Relaxed structures from a DFT study of AlP (F-43m) with Zn on 6.25% of the Al sites (1.5×10²¹ cm⁻³); periodic array of neutral dopants, at the undoped r2SCAN lattice

They can include metastable forms, forms that only their symmetry keeps from distorting, and reference structures, such as a clean host or a free molecule. Many lattices were held, and may come from another functional.

A doped cell (Al15ZnP16), relaxed in r2SCAN on the undoped crystal's lattice:
{"group": "I-43m", "cell": {"a": 10.957}, "sites": [["Al", "6b", 0, 0, 0.5], ["Al", "24g", 0.0011, 0.2494, 0.2494], ["P", "8c", 0.1251, 0.1251, 0.1251], ["P", "24g", 0.1247, 0.1247, 0.6254], ["Zn", "2a", 0, 0, 0]]}
